Formula & Space group & Case & Functional & Computed smallest direct gap [eV] & experiment \\
\hline
LiScAlNbO$_{6}$ & Pm & - & DFT-r2SCAN & 4.300 & - \\
Sc2InAlN4 & C2/m & +2.4% uniaxial strain along [100] & LAK & 2.286 & - \\
BaSrZrTiO$_{6}$ & Pmm2 & - & HSEsol & 4.003 & - \\
ZrGeSiO$_{6}$ & P2 & - & WC & 4.794 & - \\
barium mercury tin sulfide (Ba$_{4}$HgSnS$_{6}$) & P$\bar{3}$m1 & - & HSE06@PBE & 1.716 & - \\
Mg2SnSiN4 & I-4 & - & PBE0 & 4.415 & - \\
ZrTiO4 & P-3m1 & - & DFT (LDA) & 2.366 & ZrTiO4 (alloy, Pbcn): band gap 3.65 eV (diffuse reflectance at room temperature) \\
AlB3P4 & P-43m & +4.5% uniaxial strain along [111], other dimensions held & DFT-HSE06 & 1.381 & - \\
hafnium zirconium titanium oxide (HfZrTi$_{2}$O$_{8}$) & Cm & - & r2SCAN+D3(BJ)-ATM & 3.866 & - \\
rhombohedral BaTiO3 & R3m & -4.5% uniaxial strain along [0001] & GW (G0W0 from PBEsol) & 3.538 & unstrained BaTiO3 (tetragonal, P4mm): smallest direct gap 3.05 eV (single crystal, 298 K, from k^2 extrapolation, optical absorption edge) \\
pyrochlore Lu$_{2}$Ti$_{2}$O$_{7}$ & - & pressurized to 2 GPa & HSE03 & 3.994 & - \\
Zn$_{4}$Sn$_{2}$SiGeN$_{8}$ & P1 & ε$_{biax}$ = -3% in the (001) plane, all other strains zero & PW91 & 1.610 & - \\
W$_{4}$Se$_{7}$Te & Cm & -2.4% biaxial strain parallel to (100) & TASK & 1.318 & - \\
YBi$_{2}$O$_{4}$Cl & P4/mmm & +2.25% biaxial strain parallel to (110) & PBE0@PBE & 3.515 & - \\
molybdenum selenide (MoSe$_{2}$) & - & freestanding sheet, biaxial strain ε$_{∥}$ = -1% & HSE06@PBE & 2.024 & - \\
2H-AuAlO$_{2}$ & P6$_{3}$/mmc & - & PBE+D3(BJ)+U & 1.853 & - \\